{"formula": "zincblende AlP", "xc": "PBE+D3(BJ)", "calculated band gap [eV]": 1.53, "experiment": "band gap = 2.45 eV (zincblende, 298 K, indirect)"}
{"formula": "Sr2TiSnO6", "sg": "I4/m", "xc": "WC", "calculated band gap [eV]": 2.96}
{"formula": "In2Ga2SSe3", "case": "sheet, -0.75% biaxial strain in its plane", "xc": "RPBE", "calculated band gap [eV]": 2.02}
{"formula": "NaClF2", "sg": "No. 166", "xc": "PBEsol+D3(BJ)", "calculated band gap [eV]": 2.78}
{"formula": "Ca2SnTiO6", "sg": "No. 25", "xc": "PBE+U", "calculated band gap [eV]": 2.44}
{"formula": "smithsonite (ZnCO3)", "sg": "R-3c", "xc": "HSE06@PBE", "calculated band gap [eV]": 5.84}
{"formula": "AuScBr4", "sg": "No. 12", "xc": "PBE0", "calculated band gap [eV]": 2.58}
{"formula": "Na2SiO3", "sg": "Cmc21", "case": "-1% biaxial strain in the (010) plane", "xc": "HSE06@PBE", "calculated band gap [eV]": 5.73}
{"formula": "ordered Cd0.2Mg0.8O", "sg": "No. 119", "case": "+1.6% biaxial strain in the (001) plane", "xc": "DFT-PBEsol", "calculated band gap [eV]": 1.83}
{"formula": "ordered Al0.75In0.25As", "sg": "No. 215", "case": "on the lattice of InGa3As4", "xc": "HSE06@PBE", "calculated band gap [eV]": 2.08}
{"formula": "delafossite CuRhO2", "sg": "No. 166", "case": "-1.6% uniaxial strain along [1-100]", "xc": "DFT-r2SCAN", "calculated band gap [eV]": 0.97, "experiment": "CuRhO2 (R-3m): optical gap = 1.9 eV (roughly, at an unstated temperature, by diffuse reflectance, on a powder)"}
{"formula": "BiSb3Se2Te4", "case": "sheet, +1% biaxial strain in its plane", "xc": "DFT-PBE", "calculated band gap [eV]": 0.56}
{"formula": "CoPtNi6Si8", "sg": "No. 6", "xc": "DFT-r2SCAN", "calculated band gap [eV]": 0.00}
{"formula": "YLaAl2O6", "sg": "No. 164", "xc": "r2SCANh", "calculated band gap [eV]": 4.84}
{"formula": "YInTe2Cl2", "case": "sheet, +4.8% biaxial strain in its plane", "xc": "DFT-PBE", "calculated band gap [eV]": 1.86}
{"formula": "ordered GeS0.25Se0.5Te0.25", "sg": "No. 6", "case": "+4.5% uniaxial strain along [010], other dimensions held", "xc": "rev-vdW-DF2", "calculated band gap [eV]": 0.64}